Calculated properties

Crystal  Symmetry  Case  observed  Theory  Remark  Result
CsC2O2  No. 12  +1.2% uniaxial strain along [010]  -  r²SCAN  -  d_max from Cs to its first coordination shell 3.172 Å; avg. transverse strain εT -0.543 %
CuNaC2  No. 123  -  -  GGA-PBEsol  doubtful  one-third of the trace of the high-frequency dielectric tensor 4.792; static refractive index n(0) averaged over directions 2.189
Ag2La2Ba2SeS5  No. 8  -  -  MS1  doubtful: it includes the strain energy of another functional's geometry  enthalpy of formation -1.74 eV per atom
VW2Si2Ge  No. 65  -  -  LDA  -  N(E) within ~0.2 eV of EF 0.683 states/eV per atom
Ti2Ta2C3  C2/m  -  -  PET-OMat-S (machine-learned potential)  -  bulk modulus K 216 GPa
GeSe (germanium selenide)  No. 2  -  GeSe (Pnma): band gap 1.0 eV (single crystal, optical absorption)  HSE06+D3(BJ)  -  computed band gap 0.00 eV
ZnNaAs  No. 187  -  -  GGA-PBEsol  -  volume per atom 22.4 Å³/atom
In4NPAs2  I-4  -  -  LDA (VWN)  -  computed band gap 0.00 eV
ZnAl2Te4 (zinc aluminum telluride)  No. 82  on the lattice of CdAl2Te4  -  HSE06@PBE  -  computed band gap 2.26 eV
GaLuO3  No. 155  on the lattice of ScGaO3  -  HSE06+BSE  -  589 nm refractive index with excitonic contributions included 2.069
Sc2InO  R-3m  -  -  GGA-PBEsol  -  N(E) within ~0.2 eV of EF 0.294 states/eV per atom; average band velocity magnitude at EF 5.340 10⁵ m/s; Hill-averaged shear modulus GH 72.67 GPa; polycrystalline Young's modulus (Hill) 178.3 GPa; c11 212.1 GPa; c12 51.36 GPa
SrLa2S2F4  I4/mmm  -  -  r²SCAN  without LO-TO splitting  highest-frequency Γ mode without LO–TO splitting 380 1/cm
PbCoTi2  No. 216  -  -  SevenNet-0 (machine-learned potential)  without LO-TO splitting  highest-frequency Γ mode without LO–TO splitting 194 1/cm
TiSn2S2Se4  No. 156  -  -  vdW-DF3-opt2  -  enthalpy of formation -0.65 eV per atom
NaLa2TaS6  R3  -  -  AM05  doubtful: it includes the strain energy of another functional's geometry  enthalpy of formation -1.48 eV per atom
Mg2C3  C2/m  +2.4% uniaxial strain along [001]  Mg2C3 (C2/m): a = 4.831, b = 4.7 Å (synchrotron powder X-ray diffraction, on the paper's own axes); unstrained Mg2C3 (β, monoclinic, C2/m): density 2.58 g/cm³  HSE  -  unit cell dimension a 4.744 Å; lattice constant b 4.647 Å; c 5.129 Å; ρ_calc 2.579 g/cm³; ⟨dNN⟩ 1.690 Å; d_min(C–first shell) 1.320 Å
BaCaBiTaO6  Cm  -  -  HSE  -  computed band gap 3.75 eV
SnPb2MgTe4  No. 10  -  -  GGA-PBEsol  without LO-TO splitting  highest-frequency Γ mode without LO–TO splitting 166 1/cm
ZnS (zinc sulfide)  No. 156  -1.5% biaxial strain in the (10-10) plane, other dimensions held  unstrained ZnS (phase not stated): band gap 3.6 eV (bulk)  LDA  -  computed band gap 2.21 eV
Al2GaScN4  No. 65  -0.75% uniaxial strain along [100]  -  r²SCAN  -  volume per atom 9.3 Å³/atom
HIrSSe  No. 160  -  -  MACE-MPA-0 (machine-learned potential)  -  enthalpy of formation -0.29 eV per atom
In4RbI5  No. 87  -  -  HSE  -  computed band gap 2.34 eV
Ag2CuC3N3S3  No. 8  -  -  HSE  -  highest Γ-point phonon frequency of the simulation cell 2268 1/cm; CuCNS–AgCNS mixing energy (R3m endmembers as reference) 3.088 meV/atom
TiHfGe2O8  No. 82  at 4 GPa  -  r²SCAN  -  volume per atom 9.7 Å³/atom